Computed values

| crystal | space group | case | observed | method | remark | heat of formation [eV per atom] |
|---|---|---|---|---|---|---|
| WMoTe2Se2 | Pm | - | - | PBE+D3(BJ) | - | -0.4 |
| NbW$_3$Se$_8$ | Pm | - | - | PET-OMAD-S (machine-learned potential) | doubtful: it includes the strain energy of another functional's geometry | -0.5 |
| Ta$_3$Nb$_3$CP$_5$ | R32 | - | - | DFT (LDA) | doubtful: it includes the strain energy of another functional's geometry | -0.4 |
| PtPdGeSi | P2$_1$/m | - | - | DFT-r2SCAN | doubtful: it includes the strain energy of another functional's geometry | -0.5 |
| Bi5Sb3 | R3m | - | - | PET-OMAD-S (machine-learned potential) | - | 0.0 |
| TiSnS$_4$ | P2/m | - | - | PET-MAD-S 1.6 (machine-learned potential) | doubtful: it includes the strain energy of another functional's geometry | -1.0 |
| Sc2GaAlN4 | I-4 | - | - | PET-OMat-S (machine-learned potential) | - | -1.3 |
| Cu2SnS3 | Cc | - | formation enthalpy = -0.4557 eV/atom (powder, measured enthalpy of 2CuS + SnS reaction) | RPBE | doubtful: it includes the strain energy of another functional's geometry | -0.3 |
| CdScInO$_4$ | R3m | - | - | DFT-r2SCAN | - | -2.3 |
| KMgBi | P4/nmm | - | - | PET-OMat-S (machine-learned potential) | - | -0.5 |
| PtS2 | P-3m1 | sheet, 1 layer | - | SevenNet-0+D3(BJ) (machine-learned potential) | - | -0.3 |
| TiNiSi$_2$ | Pmn2$_1$ | - | - | revPBE | doubtful: it includes the strain energy of another functional's geometry | -0.5 |
| chalcopyrite CdSnP2 | I-42d | - | formation enthalpy = -89.8 kJ/mol | DFT-PBE | - | -0.1 |
| InGa$_2$Al$_3$N$_6$ | Cm | - | - | PET-MAD-S 1.6 (machine-learned potential) | - | -1.0 |
| ZrVNi4 | C2/m | - | - | PET-OMat-S (machine-learned potential) | - | -0.3 |
| NbW$_2$S$_3$Se$_3$ | Cm | isolated sheet, 1 layer | - | DFT (LDA) | doubtful: it includes the strain energy of another functional's geometry | -0.8 |
| Li$_2$MnCoAs$_2$ | P-4m2 | - | - | DFT-PBE | doubtful | -0.5 |
| CoAgSiGe | Pmc21 | - | - | r2SCAN+rVV10 | doubtful: it includes the strain energy of another functional's geometry | 0.0 |
| BiSbSTe$_2$ | R3m | - | - | PBE+D3(BJ) | - | -0.2 |
| ScGaAl$_2$N$_4$ | Pmm2 | - | - | DFT-PBEsol | - | -1.2 |
| BaPbSr2Hf4O12 | I4/mmm | - | - | DFT-PBEsol | doubtful: it includes the strain energy of another functional's geometry | -3.3 |
| TaW$_2$Mo | Cmm2 | - | - | PET-OMAD-S (machine-learned potential) | - | 0.0 |
| PdNiSi2 | Pmm2 | - | - | DFT-r2SCAN | - | -0.4 |
| CoNiAs$_2$ | P-3m1 | - | - | SevenNet-l3i5 (machine-learned potential) | - | -0.3 |
| ordered ZnSe$_{0.5}$Te$_{0.5}$ | R3m | - | - | PET-MAD-S 1.6+D3(BJ) (machine-learned potential) | - | -0.7 |
| MgZnHf$_4$N$_6$I$_2$ | I4/mmm | - | - | PW91 | - | -1.3 |
| Sc$_2$InAl$_2$N$_5$ | R-3m | - | - | PET-OMat-S (machine-learned potential) | - | -1.1 |
| ordered SiSe$_{0.5}$S$_{1.5}$ | C2 | - | - | PBE+D3 | doubtful: it includes the strain energy of another functional's geometry | -0.7 |
| ordered AlP$_{0.25}$As$_{0.75}$ | Cm | - | - | DFT (LDA) | doubtful: it includes the strain energy of another functional's geometry | -0.5 |
| SnSiGe$_4$C$_6$ | Cm | - | - | SCAN | doubtful: it includes the strain energy of another functional's geometry | 0.4 |
| AgBiPCl | R3m | sheet, 1 layer | - | PET-MAD-S 1.6+D3(BJ) (machine-learned potential) | - | -0.1 |
| Sc$_2$TiSiO$_7$ | Cm | - | - | DFT-PBEsol | doubtful: it includes the strain energy of another functional's geometry | -3.3 |